When hafnium sulfide (Hf3S) (space group P6_322, #182) is calculated with PBEsol, the compression modulus is 134 GPa.

We ran WC on chromium niobium oxide (CrNbO3) (space group R-3, #148) and found that its calculated E_gap is 0.00 eV.

We ran TM on PtVS3Se (space group P3m1, #156) (spins alternating (0001) planes) and found that its net magnetization is 0.00 μB per atom.

When the Sr-Pt-Au-Ga compound Sr2PtAuGa12 (space group I4/mmm, #139) (on the lattice of Sr2PtAuAl12) is calculated with PBEsol, the compression modulus is 60 GPa.

When AuOF (space group C2/m) is calculated with r²SCAN, the V/N is 15.3 Å3/atom.

We ran PET-OMat-S (machine-learned potential) on Ag2In2GaSn3 (space group C222) (remark: doubtful: it relaxed to a cell whose proportions differ from the given one's by over 8%) and found that its V/N is 24.1 Å3/atom.

When the Mn-Co-Ni compound MnCo4Ni (space group P2/m, #10) (on the lattice of MnCo4Pd) is calculated with r²SCAN, the net magnetization is 1.99 μB per atom.

We ran AM05 on Hf5C4O (space group Immm, #71) and found that its V/N is 12.1 Å3/atom.

When alpha-NbO2 (+0.5% biaxial strain in the (001) plane) is calculated with MACE-MPA-0 (machine-learned potential), the elastic strain energy is 0.526 meV atom⁻¹ and the average in-plane normal stress (+ tensile, − compressive) is 1.379 GPa.

When orthorhombic W3In2O12 (-1.5% biaxial strain in the (001) plane) is calculated with r²SCAN, the V/N is 18.3 Å3/atom. In the lab, unstrained W3In2O12 (Pbcn) shows a volume of 18.38 Å³/atom (diffraction).

When GeTe (space group P6_3/mmc, #194) is calculated with r²SCAN, the C13 is 36.89 GPa, the C33 is 98.61 GPa, the C44 is 46.30 GPa, the νH is 0.242, the longitudinal wave velocity of the polycrystalline aggregate is 3.846 km/s and the shear sound speed (polycrystalline) is 2.243 km/s. When GeTe (R3m) is measured, the longitudinal speed of sound is 3437 m/s and the transverse speed of sound is 1.74 km/s (polycrystal, 300 K, resonant ultrasound). When GeTe (rhombohedral, R3m) is measured, the Poisson's ratio is 0.25 (ceramic, 300 K, derived from ultrasonic sound velocities).

When TiZnGa (space group P63/mmc) is calculated with PBEsol+DMFT, the largest persistent d-electron local moment in the paramagnet is 0.137 Bohr magnetons, the largest instantaneous d-electron local moment is 1.696 Bohr magnetons and the quasiparticle mass renormalisation is 1.200.

When the Mo-Ru-Ni compound Mo2Ru3Ni3 (space group P-6m2, #187) is calculated with r²SCAN, the density of states within about 0.2 eV of the Fermi energy is 0.771 states/eV per atom.

When strontium aluminum oxide (Sr3Al2O6) (space group I4/mmm, #139) (-1.2% biaxial strain in the (100) plane) is calculated with rigid-ion Morse (force field), the V/N is 13.0 Å3/atom.

We ran PBEsol on CdAg2SiTe4 (space group C2, #5) (remark: doubtful: it relaxed to a cell whose proportions differ from the given one's by over 8%) and found that its ΔE relative to the I-42m configuration is -4.466 meV atom⁻¹.

We ran HSE06 on Rh2Pd7 (space group Fmmm) (remark: doubtful) and found that its net magnetization is 0.70 μB per atom.